First-principles data

## ordered Ge₀.₂₅Si₀.₇₅ [No. 11], (010)-oriented surface, film thickness: 3.9 Å, termination: H
DFT (PBE) results
excess energy per unit surface area vs. the bulk and free H₂ molecules: 0.181 J m-2

## Tl₄CdOCl₄ [No. 139], neutral Tl vacancy defect, 30-atom cell, chemical potentials of the pure elements
WC results
remark: doubtful: it includes the strain energy of another functional's geometry
energy of formation: 1.92 eV

## ZrTi₂N₃ [No. 71]
r2SCAN meta-GGA results
lattice parameter a: 3.088 Å
cell length b: 4.382 Å
length of lattice vector c: 9.275 Å

## WMoCuAl₅ [No. 123], neutral Mo antisite on the Al site (next to 8 Al and 4 W), 32-atom cell, chemical potentials of the pure elements
DFT (PBE) results
energy of formation: 1.29 eV

## InAl₄GaAs₆ [No. 156]
GFN1-xTB (tight binding) results
V/N: 22.7 A^3/atom

## PdNiBiSb [No. 156]
DFT (PBE) results
calculated E_gap: 0.00 eV

## Sc₂TaNbRu₄Si₄ [No. 6]
RPBE results
remark: doubtful: it includes the strain energy of another functional's geometry
ΔE_mix vs. Pmn21 ScTaRu₂Si₂ and Pmn21 ScNbRu₂Si₂: -0.166 meV per atom

## titanium monosilicide [No. 65], (010)-oriented surface, slab thickness = 10.5 Å
WC results
electron work function: 3.69 eV

## cesium hexaiodostannate double perovskite
DFT (PBEsol) results
bulk modulus K: 12 GPa

## NbS2Cl2 [C2/m]
PBE0@PBE results
calculated E_gap: 2.93 eV
measured: band gap = 1.89 eV (single crystal, 298 K, indirect, optical absorption)

## Ba₂PtAuAs₂ [No. 187], (112̄0)-oriented surface, slab thickness = 8.8 Å
DFT (PBEsol) results
E_surf: 0.80 J m-2

## S [P3121], Sb substituting for S, 1 in 27
DFT (PBE) results
net spin magnetic moment per cell: 0.999 Bohr magnetons
largest local magnetic moment (spin contribution): 0.311 Bohr magnetons

## K2TaSbO6 [Fm-3m], N substituting for O, 1 in 24
DFT (PBEsol) results
calculated largest Eg near the Fermi energy: 1.894 eV
calculated energy of the lowest unoccupied state relative to the highest occupied state: 0.000 eV

## Ta3CN2 [Pmm2], neutral Ta vacancy (site 1 of 4), 24-atom cell
DFT (PBEsol) results
N(E) within ~0.4 eV of EF: 0.331 states/eV per atom

## lithia [No. 166], neutral Li vacancy defect, 24-atom supercell at +1.6% (111) epitaxial strain
r2SCAN meta-GGA results
calculated largest Eg near the Fermi energy: 5.772 eV
calculated energy of the lowest unoccupied state relative to the highest occupied state: 0.000 eV
measured: undoped Li2O (Fm-3m): band gap = 8.0 eV

## Mg₆ZnCd₃O₁₀ [No. 6]
PBEsol+U results
remark: doubtful: it includes the strain energy of another functional's geometry
ΔE_mix vs. R3̄m Mg₃Zn₂O₅ and R3̄m Mg₃Cd₂O₅: 12.31 meV per atom